C15 ZrMo₂ [Fd-3m], ε_biax = -0.8% in the (001) plane
functional: r2SCAN meta-GGA
softest optical mode frequency at q = 0 (negative if unstable): 170.1 cm^-1

Fe5Ni3Pt2 [R-3m]
functional: PET-OMat-S (machine-learned potential)
softest optical mode frequency at q = 0 (negative if unstable): -87.54 cm^-1

beta-gallium(II) selenide [P6₃/mmc], ε_biax = +1% in the (0001) plane
functional: PBE+D3(BJ)
total energy per atom referenced to zero strain: 1.561 meV atom⁻¹
mean in-plane stress (negative in compression): 1.092 GPa

TaSiC₂ [P6₃mc]
functional: SevenNet-0 (machine-learned potential)
V/N: 12.2 A^3/atom

LaMnSbO [P4/nmm], at the lattice parameters of LaZnSbO
functional: DFT-LDA
density of electronic states g(E) within roughly 0.2 eV on either side of the Fermi level: 0.786 states/eV per atom
spin polarisation in the vicinity of the Fermi level: -7.95 %
largest on-site spin moment: 3.268 μB
measured: unstrained LaMnSbO (P4/nmm): ordered moment = 3.45 μB (for Mn, 1.5 K, neutron powder diffraction)

ordered Hf₀.₂₅Zr₀.₇₅O₂ [Amm2]
functional: HSE06@PBE
theoretical minimum direct energy gap: 6.252 eV

ordered Ge₀.₅Si₀.₅CrTe₃ [R3]
functional: DFT-LDA
V/N: 26.4 A^3/atom

CsCl-type VRu
functional: DFT (PBEsol)
V/N: 13.1 A^3/atom
measured: volume = 13.37 Å³/atom (diffraction)

Al3BN4 [P-43m], +2.4% biaxial strain in the (001) plane
functional: r2SCAN meta-GGA
m_h* (harmonic average over directions): 0.775 m_e
total energy per atom referenced to zero strain: 11.82 meV atom⁻¹
mean in-plane stress (negative in compression): 8.350 GPa

ordered SrHf₀.₅Ti₀.₅O₃ [Amm2]
functional: DFT (PBE)
unit cell dimension a: 8.001 Å
lattice parameter b: 5.765 Å
c: 5.819 Å
ρ: 6.156 g cm⁻³
mean distance to the closest neighbouring atom: 2.087 Å
shortest center-to-vertex distance in the Hf coordination polyhedron: 2.026 Å

CaTiO₂S [P4/mmm]
functional: AM05
theoretical minimum direct energy gap: 1.234 eV

MnCoSn₂ [Fm-3m], ε_biax = -2.4% in the (111) plane
functional: DFT (PBEsol)
remark: not the ground state
V/N: 14.9 A^3/atom

HfZrTi2N4 [Cm], -1.5% uniaxial strain along [010]
functional: PET-MAD-S 1.6 (machine-learned potential)
V/N: 10.7 A^3/atom

Co₆ZnGeC₂ [P4/mmm]
functional: DFT-LDA
formation energy: -0.13 eV/atom

SrAl₂SnO₆ [P4/mmm]
functional: PBE+U
theoretical band-gap energy: 0.00 eV

B₆AlSb₇ [Cm]
functional: DFT (PBE)
remark: doubtful: the gap is so narrow that the bands may be inverted
average electron effective mass: 0.35 m_e

ordered GaTe₀.₅S₀.₅ [Fmmm], at 3 GPa
functional: DFT (PBEsol)
V/N: 21.8 A^3/atom

cubic Ca₃PCl₃, [110]–[001] shear strain: +1.2%
functional: HSE06@PBE
theoretical band-gap energy: 2.83 eV

AlB5N6 [P-62m], +3% uniaxial strain along [1-100]
functional: rev-vdW-DF2
V/N: 9.7 A^3/atom

In3BP4 [P-43m]
functional: PBE+D3
softest optical mode frequency at q = 0 (negative if unstable): 68.57 cm^-1

ordered Sn₀.₂₅Si₀.₂₅Ge₀.₅O₂ [C2/m], ordered, space group C2/m, 33% unlike pairs
functional: MACE-MPA-0 (machine-learned potential)
bulk elastic modulus: 208 GPa

Sc2InGa2N5 [R-3m], +1.5% biaxial strain in the (0001) plane
functional: LAK
theoretical minimum direct energy gap: 2.211 eV

ordered Sr₀.₅Ca₀.₅ZrO₃ [Cmmm]
functional: HSE06@PBE
theoretical minimum direct energy gap: 5.270 eV

CaHgBi [F-43m]
functional: DFT (PBEsol)
remark: without LO-TO splitting
highest optical phonon frequency at Γ: 144 cm^-1

Au₂Cu [P6₃/mmc]
functional: DFT (PBEsol)
density of electronic states g(E) within roughly 0.2 eV on either side of the Fermi level: 0.291 states/eV per atom

GeSc2Te4 [Cccm]
functional: DFT (PBE)
remark: doubtful: it includes the strain energy of another functional's geometry
E − E(I-4m2 ordering): 11.56 meV atom⁻¹

PtPdSi2 [Pmn21], -1.5% uniaxial strain along [010]
functional: r2SCAN meta-GGA
V/N: 14.9 A^3/atom

CoNi3Ge2Si2 [Pm]
functional: DFT (PBEsol)
density of electronic states g(E) within roughly 0.2 eV on either side of the Fermi level: 0.303 states/eV per atom

rutile vanadium(IV) oxide
functional: PET-OMat-S (machine-learned potential)
remark: doubtful: it relaxed to a cell whose proportions differ from the given one's by over 8%
V/N: 10.3 A^3/atom
measured: volume = 9.77 Å³/atom (diffraction)

Ag₅FBr₄ [I4/mmm]
functional: DFT (PBEsol)
formation energy: -0.44 eV/atom

ordered Mg₀.₅Zn₀.₅SiO₃ [C2/c]
functional: SevenNet-l3i5 (machine-learned potential)
formation energy: -2.52 eV/atom

FeNi₂Ge [P4/mmm], ε_biax = -1% in the (001) plane
functional: DFT (PBEsol)
remark: not the ground state
net magnetic moment μ: 0.58 Bohr magnetons per atom